First-principles data

Task: estimate the MACE-MPA-0 (a learned potential that was trained on PBE), at its own relaxed structure and not DFT's result for C15 ZrMo2.
Answer: volume 18.3 Å³/atom
In the lab, it shows a volume of 18.15 Å³/atom (diffraction).

Task: estimate the r2SCAN+D3 result for AgBiP2Se6 (R-3).
Answer: volume 25.6 Å³/atom
Measurements on AgBiP2Se6 (R-3) find a volume of 25.30 Å³/atom (293 K, diffraction).

Q: What does PBE0 give for uvarovite (Ca3Cr2Si3O12)?
A: The volume is 10.8 Å³/atom.
When it is measured, the volume is 10.79 Å³/atom (diffraction).

Task: estimate the PBE0 result for hexagonal PtSn.
Answer: volume 20.1 Å³/atom
As measured, it has a volume of 19.81 Å³/atom (diffraction).

Task: estimate the DFT-r2SCAN result for InVO4 (Cmcm).
Answer: volume 13.6 Å³/atom
When InVO4 (Cmcm) is measured, the volume is 13.53 Å³/atom (diffraction).

Q: What does DFT (LDA) give for TmNi2B2C (I4/mmm)?
A: The volume is 10.1 Å³/atom.

Task: estimate the rev-vdW-DF2 result for zinc-blende CuCl (F-43m).
Answer: volume 19.5 Å³/atom
In the lab, it shows a volume of 19.90 Å³/atom (diffraction).

Task: estimate the r2SCAN0 result for NbBr5 (P-1).
Answer: volume 33.6 Å³/atom
When it is measured, the volume is 30.28 Å³/atom (215 K, diffraction).

Q: What does BEEF-vdW give for alpha-MgH2 (P4_2/mnm)?
A: The volume is 10.4 Å³/atom.
In experiments on it, the volume is 10.27 Å³/atom (diffraction).

Task: estimate the r2SCAN0 result for CuAl2O4 spinel.
Answer: volume 9.2 Å³/atom
In the lab, CuAl2O4 (Fd-3m) shows a volume of 9.40 Å³/atom (diffraction).

Task: estimate the MS2 result for hexagonal Sc3In (P6_3/mmc).
Answer: volume 23.0 Å³/atom
Experimentally, it has a volume of 23.13 Å³/atom (diffraction).

Task: estimate the DFT-r2SCAN result for skutterudite RhSb3.
Answer: volume 25.2 Å³/atom
Measurements on it find a volume of 24.59 Å³/atom (diffraction).